First-principles data

Cs2CdFeO4 in I-4, double counting: following, kelvin: 600 | PBEsol+DMFT at 600 K, paramagnetic | calculated energy gap of the paramagnetic state from dynamical mean-field theory 0.8 eV | maximum persistent local magnetic moment along one axis in the paramagnetic state (DMFT) 3.8 μB | max. local √⟨m_z²⟩ (DMFT) 3.89 μB
CsTlAl2O4 in P1 | a learned potential, which relaxed it where DFT didn't | V (MLIP-relaxed) 16.34 Å³/atom | energy of formation from structural optimisation using only a machine-learning force field -2.640 eV per atom | energy above the convex hull after relaxation with a machine-learned potential alone 18 meV/atom
NaBe4P3 in R-3m | DFT-PBE | formation energy per atom -0.35 eV per atom
SrLa2Ti2O7 in I4/mmm | DFT-r2SCAN | density ρ 6.03 g/cm³ | E_hull (compound itself excluded from the hull) 24 meV/atom | cohesion energy 6.68 eV per atom | total DOS at the Fermi energy 0.25 per eV per atom
orthorhombic KMo2Br7 in Fmm2 | r²SCAN+rVV10 | density ρ 4.65 g/cm³ | E_hull (compound itself excluded from the hull) 32 meV/atom | cohesion energy 3.32 eV per atom
tetragonal LaRh4As3 in P4/mmm | DFT-r2SCAN | density ρ 9.02 g/cm³ | E_hull (compound itself excluded from the hull) 49 meV/atom | cohesion energy 5.10 eV per atom | total DOS at the Fermi energy 0.46 per eV per atom
tetragonal V2OSe2 in I4/mmm | DFT-PBE | atomic volume 20.7 Å³/atom
monoclinic Rb7Pd4O8 in C2/m | DFT-r2SCAN | density ρ 5.23 g/cm³ | E_hull (compound itself excluded from the hull) 58 meV/atom | cohesion energy 3.40 eV per atom | total DOS at the Fermi energy 0.32 per eV per atom
orthorhombic NaCuS in Fddd | DFT-r2SCAN | formation energy per atom -0.74 eV per atom
orthorhombic TlPo2O6 in Immm | DFT-r2SCAN | atomic volume 13.1 Å³/atom
CoVMoO6 in P-421m | DFT-r2SCAN | formation energy per atom -2.06 eV per atom
anti-CdI2-type Ag2F | DFT-r2SCAN | atomic volume 14.8 Å³/atom [experiment: volume = 14.56 Å³/atom (diffraction)]